Benchmark for NASICON-type KSn2(PO4)3

Volume. Calculations give 13.27 Å³/atom with DFT-r2SCAN. Measurements give 13.13 Å³/atom (296 K, diffraction).

Density. Calculations give 3.9 g/cm³ with DFT-r2SCAN. Measurements give 3.9443 g/cm³ (NASICON type, single crystal, 298 K, X-ray density, single-crystal X-ray diffraction).